DFT results

| Compound | Space group | Case | Method | Remark | Computed lowest direct bandgap [eV] | expt. |
|---|---|---|---|---|---|---|
| In4SSe3 | P3m1 | - | HSE06@PBE | - | 1.161 | - |
| B3Ga2N3P2 | Cm | pressure: 5 GPa | HSE06@PBE | - | 2.809 | - |
| AgI2In | I4/mcm | - | HSE06@PBE | - | 1.274 | - |
| WMoSe4 | Pmma | +1% biaxial strain in the (100) plane | PBE+D3(BJ) | - | 1.115 | unstrained WMoSe4 (alloy, P63/mmc): smallest direct gap = 1.6 eV (80 K, reflectance) |
| BaHgTe2 | R-3m | - | DFT-PBE | doubtful: the gap is so narrow that the bands may be crossed or inverted | 0.064 | - |
| CSi3O8 | C2 | - | DFT-HSE06 | - | 7.860 | - |
| MgS3Se2Zn4 | R3m | - | DFT-HSE06 | - | 2.888 | - |
| AlGa3N4 | P3m1 | +3% biaxial strain in (0001), no Poisson relaxation | GW (G0W0@PBE) | - | 3.057 | AlGa3N4 (alloy, P63mc): band gap = 3.95 eV (film, 106 nm, 300 K, spectroscopic ellipsometry) |
| cubic barium zirconate | - | - | GW (G0W0@PBEsol) | - | 4.944 | smallest direct gap = 4.86 eV (cubic perovskite, UV-visible transmittance) |
| CuPt-ordered As2GaIn | - | - | DFT-HSE06 | - | 0.208 | Ga0.5In0.5As (alloy, F-43m): band gap = 0.72 eV (polycrystal, 300 K, direct, n = 5e16 to 2.5e18 cm-3, photoconductivity) |
| Pb2HfTiO6 | I4/m | +1.6% biaxial strain in the (001) plane, other dimensions held | GLLB-SC | - | 4.043 | - |
| In3Ga2AlP6 | P3m1 | +1.2% biaxial strain in the (0001) plane | HSE06@PBE | - | 1.460 | - |
| zirconium dioxide (ZrO2) | I4/m | - | rev-vdW-DF2 | - | 4.195 | ZrO2 (monoclinic, P21/c): smallest direct gap = 5.3 eV (electron energy loss spectroscopy) |
| HgZnSSe | R3m | - | HSE06@PBE | - | 1.207 | - |
| MoS2Se2W | Cm | +1% biaxial strain parallel to (100) | GW (G0W0@PBE) | - | 1.554 | MoS2Se2W (alloy, P63/mmc): optical gap = 1.74 eV (nanostructure, UV-Vis absorbance) |
| aluminum antimonide (AlSb) | - | -2.4% biaxial strain parallel to (001) | GW (G0W0@PBE) | - | 2.140 | unstrained AlSb (F-43m): smallest direct gap = 2.22 eV (300 K, optical) |